[PBEsol] NiGe [P63/mmc]: volume = 14 Å3/atom [lab value: NiGe (Pnma): volume 13.40 Å³/atom (diffraction)]
[HSE06] CdBeO2 [No. 31]: volume = 10 Å3/atom
[TM] CsKAg2O4 [C2] (remark: doubtful): electron band mass = 1.69 m0
[PBEsol] MgSrTe2 [No. 166]: long-wavelength index of refraction (isotropic average) = 2.725, double refraction (n_e − n_o) = 0.029
[GW (G0W0 from HSE06)] AlGa2N3 [No. 156], pressurized to 20 GPa: theoretical lowest direct bandgap = 4.886 eV [lab value: AlGa2N3 (alloy, P63mc): band gap 4.09 eV (film, photoluminescence peak)]
[PBEsol+DMFT] NaCl-type chromium monocarbide, under biaxial strain of +1.6% in the (110) plane: long-time d-shell moment in the paramagnet (maximum over sites) = 0.774 μ_B, instantaneous d-shell moment (maximum over sites) = 2.046 μ_B, quasiparticle mass renormalization = 1.841
[HSE06] RbH2SeI [No. 51]: theoretical energy band gap = 4.5 eV
[MS0] Ca4Sr2Te3Se3 [No. 12]: harmonic mean of the directional hole effective masses = 0.437 m0, energy relative to the composition-weighted average of SrCa2Te3 and SrCa2Se3 in their Immm forms = 25.43 meV per atom
[r2SCAN] Sn3Rh3Zr3Li2Na [No. 44], pressurized to 12 GPa: lowest q = 0 optical phonon frequency ν_opt (minus sign if imaginary) = 109.9 cm-1
[optB88-vdW] In2Au [No. 225], ε_[110] = -0.75%, uniaxial: theoretical energy band gap = 0.0 eV [lab value: unstrained In2Au (Fm-3m): band gap 0 eV (a metal, no gap)]
[r2SCAN] RbHgBiCl6 [P312]: relative permittivity ε_r (electronic contribution, averaged over directions) = 3.044, long-wavelength index of refraction (isotropic average) = 1.745, double refraction (n_e − n_o) = -0.184
[AM05] Pb5Se3Te2 [Immm], at 4 GPa (remark: doubtful: the gap is so narrow that the bands may be crossed or inverted): theoretical energy band gap = 0.1 eV
[PBEsol] cesium hexafluoroiodate(V) (CsIF6) [No. 148], under biaxial strain of +1% in the (10-10) plane: theoretical lowest direct bandgap = 4.096 eV
[HSE06] InGa3N4 [Amm2], +1% biaxial strain in the (001) plane: theoretical lowest direct bandgap = 1.938 eV [lab value: In0.25Ga0.75N (alloy, wurtzite, P63mc): band gap 2.71 eV (film, spectroscopic ellipsometry)]
[optB86b-vdW] Al2NiS4 [No. 12]: magnetic moment = 0.0 μB/atom
[r2SCAN] Sr3Ca3Pt3Ag2Au [C2]: cell length a = 9.972 Å, b = 11.19 Å, cell parameter along the c axis = 6.138 Å, density = 7.276 g/cm^3, average nearest-neighbor distance ⟨d_NN⟩ = 2.955 Å, β (conventional cell) = 113.0 degrees